According to PBEsol, CdK<sub>2</sub>GeS<sub>4</sub> (I-4, no. 82) has an E<sub>f</sub> of -0.87 eV per atom.
According to r2SCAN, YTeF (R-3m, no. 166) (remark: without LO-TO splitting) has a highest-frequency Γ mode without LO–TO splitting of 414 cm^-1.
According to PET-OMat-S (machine-learned potential), ordered GaP<sub>0.5</sub>Sb<sub>0.5</sub> (I-42d, no. 122) has an ω<sub>max</sub>(Γ) of the simulation cell of 335.1 cm^-1.
At the HSE06 level, HfSc3Ta4Ga4 (I4mm) shows a computed band gap E<sub>g</sub> of 0.00 eV.
At the BEEF-vdW level, 2H-NbS<sub>2</sub> (P6<sub>3</sub>/mmc, no. 194) ((0001) in-plane biaxial strain of -1.2%) shows a lowest optical phonon frequency at Γ (imaginary shown as negative) of 16.63 cm^-1.
At the HISS level, Al<sub>4</sub>Cu (R-3m, no. 166) shows a computed band gap E<sub>g</sub> of 0.00 eV.
At the MACE-MPA-0 (machine-learned potential) level, B<sub>4</sub>N<sub>2</sub>AsP (Pm, no. 6) shows a shear sound speed (polycrystalline) of 4.980 km s⁻¹ and a Debye temperature derived from elastic moduli of 783.8 K.
At the MS-PBEl level, MoCoN<sub>2</sub> (P6<sub>3</sub>mc, no. 186) shows a net magnetization of 0.66 μB/atom.
At the LDA level, GaRu<sub>2</sub>W (P4/mmm, no. 123) shows a density of states within about 0.2 eV of the Fermi energy of 0.610 states/eV per atom, a ⟨v<sub>F</sub>⟩ of 4.813 10⁵ m/s, a free-carrier plasma energy averaged over all directions of 5.675 eV, a Drude plasma frequency for light polarized in the basal plane of 6.719 eV, a Drude plasma energy ħω_p along the c axis of 2.515 eV and a directionally averaged resistivity–mean free path product of 8.991 10⁻¹⁶ Ω m².
At the PBEsol level, AlAu<sub>2</sub>Ta (P6<sub>3</sub>/mmc, no. 194) shows a bulk elastic modulus of 180 GPa.
According to HSE06, Pt<sub>2</sub>Hf<sub>2</sub>S<sub>2</sub>Te<sub>5</sub>Se (Cm, no. 8) (remark: doubtful: it relaxed to a cell whose proportions differ from the given one's by over 8%) has a computed minimum vertical band gap of 0.233 eV.
At the r2SCAN level, Pt<sub>5</sub>Ag (P4/mmm, no. 123) (lattice fixed to that of AgAl<sub>5</sub>) shows a 300 K lattice-scattering resistivity in the basal plane of 16.03 μΩ cm, an e-ph resistivity at 300 K (I ∥ c) of 29.45 μΩ cm, an EPC constant λ of 0.525 and a 300 K electron mean free path of 6.144 nm.
At the TPSS level, CdHgZn4S6 (P3m1) (remark: doubtful: it includes the strain energy of another functional's geometry) shows an E<sub>f</sub> of -0.60 eV per atom.
At the MACE-MPA-0 (machine-learned potential) level, Zn<sub>5</sub>MgGeO<sub>8</sub> (Immm, no. 71) shows an E<sub>f</sub> of -1.71 eV per atom.
According to r2SCAN, CrZnO<sub>4</sub> (P2/c, no. 13) has a hole effective mass (harmonic mean over directions) of 1.224 m_0.
According to PBEsol, CuSrSb (P-6m2, no. 187) has a density of states within about 0.2 eV of the Fermi energy of 0.281 states/eV per atom, a ⟨v<sub>F</sub>⟩ of 3.837 10⁵ m/s, a G<sub>VRH</sub> of 33.61 GPa, an E<sub>Hill</sub> of 83.75 GPa, an elastic stiffness constant C<sub>11</sub> of 124.9 GPa and an elastic stiffness constant C<sub>12</sub> of 48.29 GPa. Experiment gives CuSrSb (P63/mmc) a shear modulus of 35 GPa (polycrystal, 99% dense, 295 K, sing-around ultrasonics) and a Young's modulus of 85 GPa (polycrystal, 99% dense, 295 K, sing-around ultrasonics).
According to r2SCAN, ThCaRb<sub>2</sub>O<sub>4</sub> (P2/m, no. 10) ((010) biaxial strain, ε<sub>∥</sub> = +3.6%, ε<sub>⊥</sub> = 0) has a strain energy per atom of 22.12 meV/atom and a ⟨σ<sub>∥</sub>⟩ (tension positive) of 4.890 GPa.
According to PBEsol, NbAuAl2 (P4/mmm) (remark: without LO-TO splitting) has a highest-frequency Γ mode without LO–TO splitting of 291 cm^-1.
According to GFN1-xTB (tight binding), B20 CoSi (P2<sub>1</sub>3, no. 198) (uniaxial strain ε = +1.2% along [110]) has a strain energy per atom of 0.984 meV/atom and a σ<sub>uniaxial</sub> (tensile > 0) of 2.265 GPa.
At the PBEsol level, MnP-type VS (remark: without LO-TO splitting) shows a highest-frequency Γ mode without LO–TO splitting of 412 cm^-1.
At the r2SCAN+rVV10 level, SnMoSe4 (Cm) shows a unit cell dimension a of 12.32 Å, a b lattice parameter of 3.511 Å, a lattice parameter c of 6.570 Å, a crystal density of 6.291 g/cm³, a mean nearest-neighbour distance of 2.571 Å and a β (conventional cell) of 99.87 deg.
At the B3PW91 level, B<sub>2</sub>NP (I-42d, no. 122) ((001) biaxial strain, ε<sub>∥</sub> = -3.6%, ε<sub>⊥</sub> = 0) shows a computed band gap E<sub>g</sub> of 3.48 eV.
At the LAK level, RhReZr<sub>2</sub> (P4/mmm, no. 123) shows a computed band gap E<sub>g</sub> of 0.00 eV.
According to PBEsol, stannite ZnCu<sub>2</sub>GeS<sub>4</sub> has an ω<sub>max</sub>(Γ) of the simulation cell of 367.6 cm^-1.
According to PBEsol, Pb6S5Se (P-3m1) has an E<sub>f</sub> of -0.56 eV per atom.
At the LDA level, LiMoOsIn (F-43m) shows a density of states within about 0.2 eV of the Fermi energy of 0.143 states/eV per atom.
According to r2SCAN, Cu2GaBS4 (I-4) (remark: without LO-TO splitting) has a highest-frequency Γ mode without LO–TO splitting of 599 cm^-1.
According to PET-OMat-S (machine-learned potential), SnZrYC (P-3m1, no. 164) has a G<sub>VRH</sub> of 57.53 GPa, an E<sub>Hill</sub> of 143.1 GPa, an elastic stiffness constant C<sub>11</sub> of 170.7 GPa, an elastic stiffness constant C<sub>12</sub> of 55.76 GPa, an elastic stiffness constant C<sub>13</sub> of 53.10 GPa and an elastic stiffness constant C<sub>33</sub> of 171.9 GPa.
According to rVV10, Pt<sub>3</sub>ZrS<sub>3</sub>Se<sub>5</sub> (Pm, no. 6) has a volume of 22.3 A^3/atom.
According to r2SCAN, Pb3CdSn2S6 (Amm2) (remark: doubtful: the gap is so narrow that the bands may be inverted) has an electron band mass of 0.34 m_0.
At the r2SCAN level, Mo<sub>3</sub>NbW (R3m, no. 160) shows a ρλ along the c-axis of 7.681 10⁻¹⁶ Ω m².
At the PET-OMAD-S (machine-learned potential) level, Si5C (I-4m2) (+0.75% biaxial strain in the (001) plane) shows a volume of 16.5 A^3/atom.